DFT results

| formula | symmetry | experimental value | functional | Reuss bulk modulus at 300 K by r2SCAN [GPa] |
|---|---|---|---|---|
| thorium orthogermanate | I41/amd | bulk modulus = 184 GPa (zircon, 300 K, high-pressure powder x-ray diffraction) | r²SCAN, Reuss's bound at 300 K | 162 |